| Compound | Symmetry | Case | Functional | Remark | Highest optical phonon frequency at Γ [1/cm] | measured |
|---|---|---|---|---|---|---|
| zirconium rhodium arsenide (ZrRhAs) | F-43m | - | PET-OMAD-S+D3(BJ) (machine-learned potential) | without LO-TO splitting | 233 | - |
| indium gold antimonide (InAu2Sb) | Pmmm | - | SevenNet-l3i5 (machine-learned potential) | without LO-TO splitting | 118 | - |
| pyrite-type SiO2 | - | - | r2SCAN meta-GGA | without LO-TO splitting | 834 | SiO2 (P42/mnm): highest zone-centre phonon = 966.2 cm⁻¹ (Raman) |
| As1 Nb1 P1 Ta1 | Pc | +0.5% (010) biaxial strain | SOGGA | without LO-TO splitting | 382 | - |
| chromium silicide (CrSi2) | Fddd | - | GGA-PBEsol | without LO-TO splitting | 506 | CrSi2 (P6222): highest zone-centre phonon = 456 cm⁻¹ (the highest Raman-active mode, at 295 K, by Raman spectroscopy, on a single crystal) |
| magnesium platinum palladium antimonide (MgPt4PdSb) | P4/mmm | - | HSE06 hybrid DFT | without LO-TO splitting | 264 | - |
| calcium bismuth antimonide (Ca2BiSb2) | Immm | +2.4% (100) biaxial strain | r2SCAN meta-GGA | without LO-TO splitting | 172 | - |
| cesium magnesium beryllium bromide (CsMgBeBr5) | P1 | constrained to the CsMgBeCl5 lattice | HSE06 hybrid DFT | without LO-TO splitting | 563 | - |
| indium gallium nitride (InGa6N7) | R3m | - | PET-OMAD-S (machine-learned potential) | without LO-TO splitting | 708 | - |
| Cd2 Hg3 S1 Te4 | Cm | uniaxial [010] strain of -0.8% | r2SCAN meta-GGA | without LO-TO splitting | 254 | - |
| Al3 In1 N1 P3 | P3m1 | - | GFN1-xTB (tight binding) | without LO-TO splitting | 504 | - |
| Ca1 Ge1 Ir2 Si1 | I4mm | - | GGA-PBEsol | without LO-TO splitting | 413 | - |